DFT results

Formula & Symmetry & System & measured & Method & Remark & Result \\
\hline
VPd2Ag & P4/mmm & - & - & r2SCAN & - & formation energy from the elements -0.17 eV atom⁻¹ \\
LaPt3 & Pm-3m & - & volume 16.91 Å³/atom (diffraction) & SG4 & - & mean atomic volume 18.0 Å³ per atom \\
LuInB2O6 & R-3 & - & - & OFR2 & - & mean atomic volume 10.9 Å³ per atom \\
IrAl5 & Pmmm & - & - & MS2 & - & density of states within about 0.2 eV of the Fermi energy 0.360 states/eV per atom \\
CdZn2S3 & P63mc & - & - & DD-PBE0 & - & calculated smallest direct gap 2.839 eV \\
BaSr2Si6 & R-3 & - & - & r2SCAN & - & mean atomic volume 24.2 Å³ per atom \\
MnNiTe4 & P2/m & - & - & BEEF-vdW & - & magnetization M 0.44 μB/atom \\
HfZrSnS6 & Cm & -1% biaxial strain in the (001) plane & - & CAM-B3LYP & - & calculated energy band gap 4.53 eV \\
LaCoNiB2 & I-4m2 & - & - & WC & - & density of states within about 0.2 eV of the Fermi energy 0.452 states/eV per atom \\
CuAu5As2 & I4/mmm & - & - & r2SCAN & - & CBM effective mass 0.10 m_0 \\
LiSi2P3 & Imm2 & - & - & r2SCAN & - & calculated smallest direct gap 0.359 eV \\
RuIrGeSi & P4mm & - & - & PET-OMat-S (machine-learned potential) & - & formation energy from the elements -0.30 eV atom⁻¹ \\
Ba3V2O8 & R-3m & - & volume 15.88 Å³/atom (diffraction) & PBEsol & - & mean atomic volume 15.5 Å³ per atom \\
LaAu2Ga2 & I4/mmm & - & - & PET-OMat-S (machine-learned potential) & - & mean atomic volume 21.4 Å³ per atom \\
Nb2Mo3Al & R-3m & - & - & PBEsol & without LO-TO splitting & highest optical phonon frequency at Γ 487 cm-1 \\
ScZr2HgN & P4/mmm & - & - & PBEsol & - & formation energy from the elements -1.07 eV atom⁻¹ \\